First-principles data

berthierite (FeSb2S4) by PBE0 → Debye characteristic temperature 231 K; vs lab value: Debye temperature = 247 K (orthorhombic berthierite, ceramic, calorimetric, heat capacity below 6 K)
GdRh (space group Pm-3m, No. 221) by vdW-DF3-opt2 → net magnetization 3.50 Bohr magnetons per atom; vs lab value: GdRh (phase not stated): saturation moment per atom = 3.3 μB (4.2 K)